Calculated properties

| Formula | Space group | System | experiment | Functional | Remark | Result |
|---|---|---|---|---|---|---|
| orthorhombic NbVHf2Si4 | Pmmm | - | - | DFT (PBEsol) | - | density of states within about 0.2 eV of the Fermi level 0.570 states/eV per atom |
| cubic perovskite CdCsF3 | - | +3.6% [001]/[110] shear strain | - | PBE+D4 | - | energy relative to the unstrained cell 1.678 meV/atom; shear stress 0.794 GPa |
| orthorhombic Co2P | - | ε_[001] = -2.25%, uniaxial | - | DFT (PBEsol) | - | energy relative to the unstrained cell 5.090 meV/atom; uniaxial stress, positive in tension -6.992 GPa |
| rhombohedral SnAgPd3 | R3m | - | - | DFT (PBE) | without LO-TO splitting | top optical phonon 193 cm-1 |
| trigonal Nb2V3HfN6 | P3m1 | - | - | MACE-MPA-0 (machine-learned potential) | - | shear modulus (Hill average) 80.88 GPa; Young's modulus (Hill average) 221.2 GPa; elastic constant C11 380.0 GPa; elastic constant C12 199.6 GPa; elastic constant C13 239.2 GPa; elastic constant C33 388.3 GPa |
| rhombohedral Sn2SeTe | R-3m | fixed Ge2SeTe cell | - | RPBE | - | calculated band gap 0.00 eV |
| tetragonal SnTiCs4Cl12 | P4/mmm | pressurized to 1 GPa | - | revPBE | - | calculated band gap 2.38 eV |
| SiSn | Fm-3m | - | - | DFT (PBE) | doubtful | mean Fermi velocity 12.64 10⁵ m/s |
| monoclinic Ge7Sn | Cm | - | Ge7Sn (alloy, Fd-3m): band gap = 0.46 eV (film, 295 K, photoluminescence peak) | vdW-DF-cx | - | calculated band gap 0.00 eV |
| monoclinic Pt2Ir2GeSi3 | Pm | - | - | PET-OMat-S (machine-learned potential) | - | energy of formation -0.64 eV/atom |
| LiBiGe2O6 | P4/mmm | at 6 GPa | - | PET-OMat-S (machine-learned potential) | - | volume 10.6 Å³/atom |
| WGeSiO6 | P2 | +3% uniaxial strain along [001] | - | DFT (PBE) | - | volume 16.6 Å³/atom |